According to PBEsol, L10 CuNi ((001)-plane biaxial strain: -0.8%) (remark: doubtful) has an electronic density of states near the Fermi level (within about 0.2 eV) of 1.113 states/eV per atom.

According to rSCAN, SbBN2 in P-6m2 has an electronic density of states near the Fermi level (within about 0.2 eV) of 0.376 states/eV per atom and a mean Fermi speed of 3.640 10⁵ m/s.

At the TPSS level, ordered Ta0.5Nb0.5P in P3m1 (remark: doubtful) shows an electronic density of states near the Fermi level (within about 0.2 eV) of 0.421 states/eV per atom.

At the PBEsol level, PbTiNAs in P3m1 shows an electronic density of states near the Fermi level (within about 0.2 eV) of 0.457 states/eV per atom and a mean Fermi speed of 6.859 10⁵ m/s.

At the PBE level, B2CuLiSi2 in P-3m1 shows an electronic density of states near the Fermi level (within about 0.2 eV) of 0.164 states/eV per atom.

According to PBE, TiMoIr4 in F-43m has an electronic density of states near the Fermi level (within about 0.2 eV) of 1.304 states/eV per atom.

At the PBEsol level, AlTi in P-6m2 shows an electronic density of states near the Fermi level (within about 0.2 eV) of 1.252 states/eV per atom and a mean Fermi speed of 2.954 10⁵ m/s.

At the PBE level, C2Nb4PS in P-6m2 ((0001)-plane biaxial strain: +2.4%) shows an electronic density of states near the Fermi level (within about 0.2 eV) of 0.384 states/eV per atom, a strain energy Es of 13.91 meV per atom and a mean in-plane normal stress in the tension-positive convention of 6.814 GPa.

According to PBE, Hg2La in P6/mmm ((0001)-plane biaxial strain: -1%) has an electronic density of states near the Fermi level (within about 0.2 eV) of 0.801 states/eV per atom, a mean Fermi speed of 4.816 10⁵ m/s, a strain energy Es of 2.030 meV per atom and a mean in-plane normal stress in the tension-positive convention of -1.158 GPa.

At the SCAN level, As2Cu3Pt in P-4m2 shows an electronic density of states near the Fermi level (within about 0.2 eV) of 0.356 states/eV per atom.

At the PBE level, LaZn5 in P6/mmm shows an electronic density of states near the Fermi level (within about 0.2 eV) of 0.403 states/eV per atom.

At the WC level, ordered Ta0.5Nb0.5Si in R-3m shows an electronic density of states near the Fermi level (within about 0.2 eV) of 0.642 states/eV per atom and a mean Fermi speed of 4.952 10⁵ m/s.

In the lab, NNb (Fm-3m) shows a plasma energy of 9.15 eV (film, Drude-Lorentz fit to a published dielectric function) and a plasma energy of 7.17 eV (film, 295 K, Drude-Lorentz fit to published optical spectra). At the PBE level, δ′-NNb in P6_3/mmc shows an electronic density of states near the Fermi level (within about 0.2 eV) of 0.204 states/eV per atom, a mean Fermi speed of 4.527 10⁵ m/s, a Drude ħω_p (rms average over x, y and z) of 3.294 eV, a bare in-plane plasma frequency ωp,ab of 3.072 eV, a c-axis Drude plasma frequency of 3.698 eV and a bulk resistivity × MFP, directional mean of 21.96 10⁻¹⁶ Ω m².

According to PBEsol, Pb2FeSe2Te in P3m1 has an electronic density of states near the Fermi level (within about 0.2 eV) of 0.913 states/eV per atom, a spin polarization P close to the Fermi level of -62.97 % and a max. atomic spin moment ms of 3.140 μB.

According to LDA, HfTaO4 in R-3m has an electronic density of states near the Fermi level (within about 0.2 eV) of 0.864 states/eV per atom.

According to PBE, Si4TaTi3 in Pmmm (external pressure of 4.5 GPa) has an electronic density of states near the Fermi level (within about 0.2 eV) of 0.578 states/eV per atom.

According to PBE, AuCdPr in P6_3/mmc has an electronic density of states near the Fermi level (within about 0.2 eV) of 1.954 states/eV per atom, a spin polarization P close to the Fermi level of 63.51 % and a max. atomic spin moment ms of 2.104 μB.

At the PBEsol level, C2N2Ta3W in Cm ((100)-plane biaxial strain: -2.4%) shows an electronic density of states near the Fermi level (within about 0.2 eV) of 0.342 states/eV per atom, a strain energy Es of 33.22 meV per atom and a mean in-plane normal stress in the tension-positive convention of -21.89 GPa.

At the r²SCAN level, NbSe4W in P-6m2 ((0001)-plane biaxial strain: -2.4%) shows an electronic density of states near the Fermi level (within about 0.2 eV) of 0.435 states/eV per atom.

At the revPBE level, VNbC2 in P-6m2 (-3% biaxial strain in the (0001) plane) shows an electronic density of states near the Fermi level (within about 0.2 eV) of 0.601 states/eV per atom, a mean Fermi speed of 3.372 10⁵ m/s, a strain energy Es of 28.90 meV per atom and a mean in-plane normal stress in the tension-positive convention of -15.66 GPa.

According to PBE, Mo2ReS6 in Cm has an electronic density of states near the Fermi level (within about 0.2 eV) of 0.490 states/eV per atom.

At the rSCAN level, CoSi4Ti in Amm2 shows an electronic density of states near the Fermi level (within about 0.2 eV) of 0.536 states/eV per atom.

According to PBEsol, Co3NiTi2 in Amm2 has an electronic density of states near the Fermi level (within about 0.2 eV) of 1.138 states/eV per atom.

At the PBE level, ordered Ta0.75Nb0.25Ru in I4/mmm shows an electronic density of states near the Fermi level (within about 0.2 eV) of 0.872 states/eV per atom.

At the revTPSS level, ordered GaTe0.5S0.5 in R-3m (+1% biaxial strain in (10-10), no Poisson relaxation) shows an electronic density of states near the Fermi level (within about 0.2 eV) of 0.450 states/eV per atom and a mean Fermi speed of 8.032 10⁵ m/s.

According to SCAN, AgAu2InSn in P-6m2 has an electronic density of states near the Fermi level (within about 0.2 eV) of 0.328 states/eV per atom.

According to r²SCAN+rVV10, AsGaSe2Te in R3m has an electronic density of states near the Fermi level (within about 0.2 eV) of 0.113 states/eV per atom.

According to r²SCAN, ordered Zr0.75Hf0.25 in Pm-3m has an electronic density of states near the Fermi level (within about 0.2 eV) of 1.394 states/eV per atom and a mean Fermi speed of 4.508 10⁵ m/s.

At the PBE+D3(BJ) level, BiGa in F-43m (using the GaSb cell parameters) (remark: doubtful) shows an electronic density of states near the Fermi level (within about 0.2 eV) of 0.063 states/eV per atom.

According to AM05, B2 RuAl in Pm-3m (-1.5% biaxial strain in the (111) plane) has an electronic density of states near the Fermi level (within about 0.2 eV) of 0.751 states/eV per atom, a mean Fermi speed of 5.804 10⁵ m/s, a strain energy Es of 8.528 meV per atom and a mean in-plane normal stress in the tension-positive convention of -7.209 GPa.

According to PBE, AgAuMgSn in F-43m has an electronic density of states near the Fermi level (within about 0.2 eV) of 0.310 states/eV per atom and a mean Fermi speed of 8.817 10⁵ m/s.

At the PW91 level, Ga2SrZn2 in P4/nmm shows an electronic density of states near the Fermi level (within about 0.2 eV) of 0.357 states/eV per atom.